Y<sub>4</sub>Ga<sub>2</sub>N, thin (001)-oriented layer, about 15 Å thick, orientation given in the ordered crystal's axes, with indium in place of the outermost yttrium; hybrid DFT (HSE06); work function 3.4 eV
NaC [#71]; DFT (r2SCAN); cell volume per atom 18 Å³ per atom; vs measured: volume = 18.05 Å³/atom (diffraction)
Tl2AlF5 [Cmcm], Hg substituting for Tl, 1 in 8; DFT (PBEsol); total magnetic moment per cell 1 Bohr magnetons; highest spin magnetic moment among all atomic sites 0.388 Bohr magnetons
Zr<sub>2</sub>Rh<sub>3</sub>Si [#166]; DFT (r2SCAN); density of states within about 0.4 eV of the Fermi energy 0.631 states/eV per atom
AlB2 [P-3m1], Re substituting for Al, 1 in 18; DFT (PBEsol); substitution energy 0.0 eV
Cu<sub>2</sub>ZnPbS<sub>4</sub> [#31]; PET-OMAD-S (machine-learned potential); formation energy -0.4 eV/atom
Ga<sub>3</sub>BN<sub>3</sub>P [#156], (11-20) slab, 6.4 Å thick film; WC (remark: doubtful: it includes the strain energy of another functional's geometry); surface energy γ 1.6 J/m^2
Pt<sub>2</sub>CoNiGa<sub>2</sub> [#2]; PBEsol+DMFT; largest paramagnetic-state d-shell local moment at long times 1.046 Bohr magnetons; maximum instantaneous local moment of a d shell 1.638 Bohr magnetons; QP mass enhancement 2.604
La<sub>2</sub>MnAuN [#123]; DFT (PBEsol); bulk modulus K 106 GPa
GaAlB2P4 [Cm], (010) surface, 8.7 Å film; DFT (PBEsol); surface energy γ 1.0 J/m^2
YIrAsO [P4/nmm], Pt substituting for Ir, 1 in 8; DFT (r2SCAN); a 4.003 Å; unit-cell parameter c 8.184 Å; mean dopant–neighbour distance over the 4 closest atoms 2.529 Å; relative change in mean atomic volume 0.275 %
HfFe5B2 [Immm]; DFT (PBEsol); a 3.147 Å; lattice parameter b 6.448 Å; unit-cell parameter c 8.319 Å